crystal & symmetry & system & functional & remark & ionization potential (IP) [eV] & measured \\
\hline
(0 1 0)-oriented SnSiO$_{4}$ surface & Cmmm, No. 65 & 12.9 Å thick film & PBE0@PBE & - & 9.00 & - \\
Cs2LiCl3 & Cmcm & (110) surface, 4.2 Å film & PBE+D3 & - & 5.87 & - \\
Pb5Se4Te & C2/m & (100) surface, 12.6 Å film & DFT-PBE & - & 4.56 & - \\
InAlPAs & R3m & (11-20) surface, 16.3 Å film & PBE+D3(BJ) & - & 4.87 & - \\
Ga2TeSe & - & sheet & hybrid DFT (HSE06) & doubtful & 5.62 & - \\
corundum-type In2O3 & R-3c & (0001) surface, 4.8 Å film & DFT-PBEsol & - & 5.64 & In2O3 (Ia-3): ionisation energy 8.15 eV \\
niobium pentoxide (Nb$_{2}$O$_{5}$) & Pmmn, No. 59 & (0 1 0)-oriented surface, 12.9 Å thick film & DFT-PBEsol & - & 5.82 & Nb2O5 (phase not stated): ionisation energy 7.79 eV \\
rhombohedral GeBiSbTe4 & R3m & nanosheet, layer count 2 & rev-vdW-DF2 & doubtful & 4.93 & - \\
(0 0 1)-oriented rutile germanium dioxide surface & - & 5.8 Å thick film & DFT-PBEsol & - & 8.20 & - \\
(11$\bar{2}$0)-oriented InGaSb$_{2}$ surface & P3m1, No. 156 & 4.5 Å thick film & DFT (r2SCAN) & - & 5.29 & - \\
Bi$_{2}$OSe$_{2}$ & - & neutral point defect Va$_{Se}$ (4-fold site) in a sheet, supercell size: 20 atoms & DFT (r2SCAN) & doubtful & 5.16 & - \\
Hf2ZrS6 & R-3 & sheet, 1 layer & PBE+D3(BJ) & - & 6.37 & - \\
NaBiS2 & R-3m & (11-20) surface, 6.0 Å film & DFT (r2SCAN) & - & 4.58 & - \\
GaAlTe$_{2}$ & P3m1, No. 156 & atomically thin sheet, 1L & r2SCAN+D3(BJ) & doubtful & 5.30 & - \\
(1 1 0)-oriented zinc blende gallium phosphide surface & F$\bar{4}$3m, No. 216 & 11.7 Å thick film & DFT-PBE & - & 5.32 & ionisation energy 5.95 eV ((110) face) \\
indium monotelluride (InTe) & C2/m, No. 12 & (1 1 0)-oriented surface, 16.6 Å thick film & hybrid DFT (HSE06) & - & 5.44 & - \\
HfO2 & - & (100) film, about 9 Å thick, with Ti for the outermost Hf & DFT-PBE & - & 5.83 & - \\
Bi$_{4}$SeTe$_{5}$ & - & atomically thin sheet & DFT-PBEsol & - & 5.37 & - \\
(11$\bar{2}$0)-oriented Pb$_{2}$SnSe$_{3}$ surface & P$\bar{3}$m1, No. 164 & 8.5 Å thick film & DFT (LDA) & - & 4.71 & - \\
(0 1 0)-oriented Cd$_{2}$HgSTe$_{2}$ surface & Imm2, No. 44 & 6.7 Å thick film & DFT (r2SCAN) & - & 5.38 & - \\
(1 0 0)-oriented GeSiN$_{2}$O surface & P2$_{1}$, No. 4 & 9.6 Å thick film & PBE+D3(BJ) & - & 6.77 & - \\
magnesium titanate (MgTiO$_{3}$) & C2/m, No. 12 & (0 0 1)-oriented surface, 12.7 Å thick film & DFT-PBEsol & - & 6.57 & - \\
Bi2Se3 & - & sheet & r2SCAN+rVV10 & - & 6.21 & - \\
orthorhombic ordered Ga0.8Al0.2Bi(100) surface & Imm2, #44 & film 4.5 angstroms in thickness & DFT-PBEsol & - & 4.45 & - \\
sinoite (disilicon dinitride oxide) & - & (0 1 0)-oriented surface, 8.3 Å thick film & DFT-PBE & - & 6.54 & - \\
BaSnF6 & R-3 & (11-20) surface, 7.6 Å film & DFT-PBE & - & 9.33 & - \\
(10$\bar{1}$0)-oriented wurtzite gallium nitride surface & P6$_{3}$mc, No. 186 & 8.3 Å thick film & DFT-PBE & - & 5.66 & GaN (P63mc): ionisation energy 7.5 eV (p-type; sum of electron affinity and band gap) \\
Al$_{2}$SeS & - & atomically thin sheet & hybrid DFT (HSE06) & doubtful & 6.56 & - \\
Sb2SSeTe & - & neutral tellurium vacancy (3-fold site) in a sheet, cell size N_atoms = 20 & DFT-PBE & doubtful & 5.10 & - \\
lead selenite (PbSeO$_{3}$) & P2$_{1}$/m, No. 11 & atomically thin sheet, N = 2 layers & DFT (LDA) & - & 6.19 & - \\
SiGe & Iba2 & (100) surface, 10.2 Å film, hydrogen-capped & DFT-PBEsol & - & 4.09 & - \\
GaAlAs2 & P3m1 & (11-20) surface, 4.0 Å film & DFT (LDA) & - & 5.65 & - \\